Calculations on PdNiGe (P4/nmm) with DFT (PBEsol) yield a ΔH_f of -0.51 eV/atom.

Calculations on WMoSi4 (Cmmm) with WC (remark: doubtful: it includes the strain energy of another functional's geometry) yield a ΔH_f of -0.48 eV/atom.

Calculations on WMoTe4 (Pmn2_1) with DFT-LDA (remark: doubtful: it includes the strain energy of another functional's geometry) yield a ΔH_f of -0.19 eV/atom.

Calculations on WMoGeSi3 (Cm) with DFT (PBEsol) yield a ΔH_f of -0.41 eV/atom.

Calculations on a two-dimensional structure of VSn4S10 (C2/m) (1L) with PET-OMat-S+D3(BJ) (machine-learned potential) yield a ΔH_f of -0.50 eV/atom.

Calculations on LaOI (P4/nmm) with DFT-LDA yield a ΔH_f of -3.14 eV/atom.

Calculations on Hf2ZrC3 (Immm) with DFT (PBEsol) yield a ΔH_f of -0.98 eV/atom.

Calculations on In2GaP2As (Imm2) with PBE+D3(BJ) (remark: doubtful: it includes the strain energy of another functional's geometry) yield a ΔH_f of -0.20 eV/atom.

With DFT (PBE), we obtain for TaSiC2 (R3m) (remark: doubtful: it includes the strain energy of another functional's geometry) a ΔH_f of 0.06 eV/atom.

Calculations on InSiGeNbO8 (I-4m2) with DFT-LDA (remark: doubtful: it includes the strain energy of another functional's geometry) yield a ΔH_f of -2.48 eV/atom.

Calculations on RuNiCu2Al4 (Cmmm) with PET-OMat-S (machine-learned potential) yield a ΔH_f of -0.46 eV/atom.

With DFT (PBE), we obtain for ZrP2 (Pnma) (remark: doubtful: it includes the strain energy of another functional's geometry) a ΔH_f of -1.00 eV/atom.

Calculations on ZrHfO4 (I-4m2) with MACE-MPA-0 (machine-learned potential) yield a ΔH_f of -3.62 eV/atom.

Calculations on Li2Mg (Cmcm) with SevenNet-l3i5 (machine-learned potential) yield a ΔH_f of -0.04 eV/atom.

With r2SCAN meta-GGA, we obtain for WSSe (R3m) (remark: doubtful: it includes the strain energy of another functional's geometry) a ΔH_f of -0.76 eV/atom.

With rev-vdW-DF2, we obtain for 3R-MoSe2 a ΔH_f of -0.68 eV/atom. When MoSe2 (P63/mmc) is measured, the formation enthalpy is -234.2 kJ/mol, or -0.8091 eV/atom (powder, 298.15 K, fluorine-combustion calorimetry).

Calculations on Y3Sc4N7 (R3m) with PET-OMat-S (machine-learned potential) yield a ΔH_f of -1.84 eV/atom.

Calculations on SnGeSi10 (Cm) with DFT-LDA (remark: doubtful: it includes the strain energy of another functional's geometry) yield a ΔH_f of 0.06 eV/atom.

With WC, we obtain for K4HgAs2 (R-3m) (remark: doubtful: it includes the strain energy of another functional's geometry) a ΔH_f of -0.43 eV/atom.

Calculations on MgCd3Zn4O8 (P3m1) with MACE-MPA-0+D3(BJ) (machine-learned potential) yield a ΔH_f of -1.54 eV/atom.

Calculations on Ta5In3 (Im-3m) with DFT (PBE) (remark: doubtful: it includes the strain energy of another functional's geometry) yield a ΔH_f of 0.40 eV/atom.

Calculations on Sn4S3Se5 (Cm) with PBE+D3(BJ) yield a ΔH_f of -0.42 eV/atom.

With MACE-MPA-0 (machine-learned potential), we obtain for ZnMn2Se4 (Fd-3m) a ΔH_f of -0.53 eV/atom.

With r2SCAN meta-GGA, we obtain for Ti2ZrSe4Te2 (C2/m) (remark: doubtful: it includes the strain energy of another functional's geometry) a ΔH_f of -1.22 eV/atom.